Simulation summary

In experiments on CrB2 (P6/mmm), the C11 is 583.7 GPa (single crystal, 300 K, rectangular parallelepiped resonance), the C12 is 117.3 GPa (single crystal, 300 K, rectangular parallelepiped resonance), the C13 is 119.7 GPa (single crystal, 300 K, rectangular parallelepiped resonance), the C33 is 343.3 GPa (single crystal, 300 K, rectangular parallelepiped resonance) and the C44 is 143.1 GPa (single crystal, 300 K, rectangular parallelepiped resonance). When AlB2-type chromium diboride is calculated with CHGNet 0.3.0 (machine-learned potential), the elastic constant C11 is 290.5 GPa, the elastic constant C12 is 226.8 GPa, the elastic constant C13 is 114.9 GPa, the elastic constant C33 is 181.8 GPa and the elastic constant C44 is -3.51 GPa. We ran PBEsol on hexagonal SrInAs (space group No. 187) (remark: doubtful: the cell is unstable against strain in DFT) and found that its elastic constant C11 is 54.00 GPa, its elastic constant C12 is 76.70 GPa, its elastic constant C13 is 13.51 GPa, its elastic constant C33 is 54.58 GPa and its elastic constant C44 is 22.60 GPa. When ZrAgAl (space group P-62m) (on the lattice of ZrPtAl) is calculated with PET-OMAD-S (machine-learned potential), the elastic constant C11 is 183.1 GPa, the elastic constant C12 is 99.20 GPa, the elastic constant C13 is 157.2 GPa, the elastic constant C33 is 123.5 GPa and the elastic constant C44 is 84.89 GPa. We ran PET-OMAD-S (machine-learned potential) on cubic RuPt (space group No. 221) (remark: doubtful: the cell is unstable against strain in DFT) and found that its elastic constant C11 is 119.6 GPa, its elastic constant C12 is 358.7 GPa and its elastic constant C44 is 199.9 GPa. When NaFeAs2O6 (space group R3) is calculated with PET-OMat-S (machine-learned potential) (remark: not the ground state), the elastic constant C11 is 135.6 GPa, the elastic constant C12 is 108.3 GPa, the elastic constant C13 is 11.20 GPa, the elastic constant C33 is 60.31 GPa and the elastic constant C44 is 20.63 GPa. We ran SevenNet-l3i5 (machine-learned potential) on BaTiS3 (space group P3m1) and found that its elastic constant C11 is 41.61 GPa, its elastic constant C12 is 66.08 GPa, its elastic constant C13 is 33.33 GPa, its elastic constant C33 is 41.34 GPa and its elastic constant C44 is 27.50 GPa. We ran SevenNet-l3i5 (machine-learned potential) on cubic Cu₂MoO₄ (space group No. 227) and found that its elastic constant C11 is 86.25 GPa, its elastic constant C12 is 138.0 GPa and its elastic constant C44 is -9.68 GPa. We ran PBEsol on tetragonal titanium monosilicide (space group No. 123) (remark: doubtful: the cell is unstable against strain in DFT) and found that its elastic constant C11 is 267.6 GPa, its elastic constant C12 is 50.55 GPa, its elastic constant C13 is 108.2 GPa, its elastic constant C33 is 271.7 GPa and its elastic constant C44 is 91.32 GPa.